Within DFT (PBE), the (10-10) surface plane of wurtzite MgO (P6_3mc, No. 186) (5.7 Å thick layer) is found to have an electron affinity of 2.67 eV. When MgO (Fm-3m) is measured, the electron affinity is 1 eV. Within HSE06 hybrid DFT, KFeTe2 (C2/c, No. 15) (ε_biaxial = +3%, strain plane (010)) is found to have a largest spin moment on one atom of 3.556 μB. The (100) surface of BaSeS3 (P21/m) (16.3 Å film) was studied in DFT (PBEsol), where its electron affinity equals 3.71 eV. Mg6SnZnO8 (C2/m, No. 12) was studied in DFT (PBE), where its shear modulus (Hill average) equals 75.31 GPa, its Young's modulus (Hill average) equals 191.1 GPa and its Poisson's ratio (Hill average) equals 0.269. A neutral Al vacancy in InAlN2 (I-42d) (32-atom cell) was studied in DFT (PBEsol), where its net spin moment of the cell equals 3 μB and its largest spin moment on one atom equals 0.444 μB. The (110) surface of rutile TiO2 (P42/mnm) (6.5 Å film) was studied in PBE+U, where its ionization potential equals 7.32 eV. Experiment gives the (110) surface of TiO2 (P42/mnm) an ionisation energy of 8 eV ((110) face). As substituting for P (site 1 of 2) in Ga2AlN2P (Cm) (1 in 6) was studied in DFT-LDA (remark: doubtful: it includes the strain energy of another functional's geometry), where its substitution energy equals 0.79 eV. Within HSE06@PBE, a neutral Al-on-Ga antisite in GaAl3N4 (Pmn21) (32-atom cell) is found to have a theoretical widest gap near the Fermi level of 4.979 eV and a theoretical gap between filled and empty levels of 4.979 eV. Experiment gives GaAl3N4 (alloy, P63mc) a band gap of 5.2 eV (film, doped, 295 K, photoluminescence). Within r2SCAN+D3(BJ), a two-dimensional crystal of WMoS2Se2 (Cm, No. 8) (thickness of 5 layers) is found to have an electron affinity of 4.17 eV. A neutral F-site vacancy (V_F) in KAuF4 (I4/mcm, No. 140) (simulation box of 24 atoms) was studied in DFT (PBE), where its mean outward shift of the defect site's first shell of neighbours equals 0.118 Å and its largest shift of a host atom equals 0.292 Å. Within DFT (PBE), a two-dimensional crystal of Sb2Se2Te is found to have a lattice constant a of 4.145 Å, a mean distance to the nearest neighbour of 2.893 Å, a height between the outermost atoms of 7.160 Å and a mean distance from Sb to its 6 nearest neighbours of 2.997 Å. A Sn substitutional on Ga (Sn_Ga) in In2GaAlO6 (R3, No. 146) (sublattice concentration 1/4) was studied in DFT (PBEsol), where its lattice constant a equals 5.283 Å, its lattice constant c equals 13.85 Å, its mean distance from the doped site to its 6 nearest neighbours equals 2.118 Å and its change in volume per atom equals 2.493 %. Within DFT (PBE), the (110) surface of B2 CoAl (Pm-3m) (12.1 Å film) is found to have a mean distance to the nearest neighbour of 2.440 Å, a distance between the film's outermost nuclei of 10.29 Å and a shortest distance between two atoms of 2.398 Å. The (11-20) surface plane of SnSi2Ge3 (P3m1, No. 156) (H-terminated 4.0 Å slab) was studied in DFT (PBE), where its electron affinity equals 2.95 eV. Sr2AlNbO6 (P4/mmm, No. 123) was studied in DFT (PBEsol) (remark: doubtful), where its mean electron mass equals 0.40 electron masses. The (010) surface plane of MgCd2C3N6 (C2/m, No. 12) (5.2 Å thick layer) was studied in r2SCAN meta-GGA, where its electron affinity equals 2.52 eV. Within r2SCAN+D3(BJ), MgCl2 (Pmma, No. 51) is found to have a mean electron mass of 0.39 electron masses. The (010) surface plane of CsRbCu2O4 (Amm2, No. 38) (12.7 Å thick layer) was studied in rSCAN (remark: doubtful: it includes the strain energy of another functional's geometry), where its surface energy equals 0.23 J/m². A Cl substitutional on Se (Cl_Se) (site 2 of 2) in Cd3S2Se (P3m1, No. 156) (25% Cl-doped) was studied in r2SCAN meta-GGA (remark: doubtful), where its net spin moment of the cell equals 0.167 μB and its largest spin moment on one atom equals 0.042 μB. CsGeBr2Cl (Cm) was studied in DFT (PBE), where its energy of formation equals -1.29 eV per atom. Within DFT (PBE), the (11-20) surface plane of Ga2AsBi (R3m, No. 160) (10.5 Å thick layer) is found to have an electron affinity of 3.99 eV. A neutral Si vacancy in β-Y2Si2O7 (C2/m) (33-atom cell, from the pure elements) was studied in r2SCAN+D3(BJ) (remark: doubtful: it includes the strain energy of another functional's geometry), where its defect formation energy equals 16.10 eV. A two-dimensional crystal of SbAsO4 was studied in HSE06@PBE, where its ionization potential equals 7.53 eV. Within DFT (PBE), the (110) surface plane of bcc Nb (9.4 Å thick layer) is found to have a surface energy of 2.07 J/m². Measurements on Nb (Im-3m) find a mean surface energy of 2.1 J/m² (high temperature, printed temperature unit doubtful). Nb substituting for Ti (site 2 of 3) in HfTi3O8 (P2) (1 in 6) was studied in r2SCAN meta-GGA, where its theoretical widest gap near the Fermi level equals 3.137 eV and its theoretical gap between filled and empty levels equals 0.000 eV. The (001) surface of PtSn4 (Ccce) (9.8 Å film) was studied in DFT (PBE), where its work function equals 4.34 eV. Experimentally, PtSn4 (orthorhombic PtSn4, Ccce) has a work function of 4.7 eV (film, (010) face, photoemission secondary electron cut-off). Within PET-OMat-S (machine-learned potential), the (100) surface of SiSn (Pmm2) (14.9 Å film, hydrogen-capped) is found to have a surface energy relative to the bulk and H2 molecules of 0.128 J/m². Within PET-MAD-S 1.6+D3(BJ) (machine-learned potential), Ru2GaP (P21) is found to have a shear modulus (Hill average) of 77.65 GPa, a Young's modulus (Hill average) of 201.4 GPa, a Poisson's ratio (Hill average) of 0.297, a longitudinal speed of sound in a polycrystal of 5.396 km/s, a transverse speed of sound in a polycrystal of 2.898 km/s and an elastic Debye temperature of 403.6 K. The (100) surface plane of PtPdSi2 (Pmn2_1, No. 31) (7.1 Å thick layer) was studied in AM05, where its density of states within about 0.2 eV of the Fermi level equals 0.378 states/eV per atom. Within SevenNet-0 (machine-learned potential), Y2Sc4In2CN7 (I-42m, No. 121) (middle one of the dopant pairs) is found to have an interaction energy of the pair (negative for attraction) of 0.141 eV. Within DFT (PBE), the (111) surface plane of damiaoite (PtIn2) (7.5 Å thick layer) is found to have a surface energy of 0.70 J/m². The (100) surface plane of KCoMnAs2 (I-4m2, No. 119) (3.8 Å thick layer) was studied in DFT (PBEsol), where its mean distance to the nearest neighbour equals 2.480 Å, its distance between the film's outermost nuclei equals 4.575 Å and its shortest distance between two atoms equals 2.190 Å.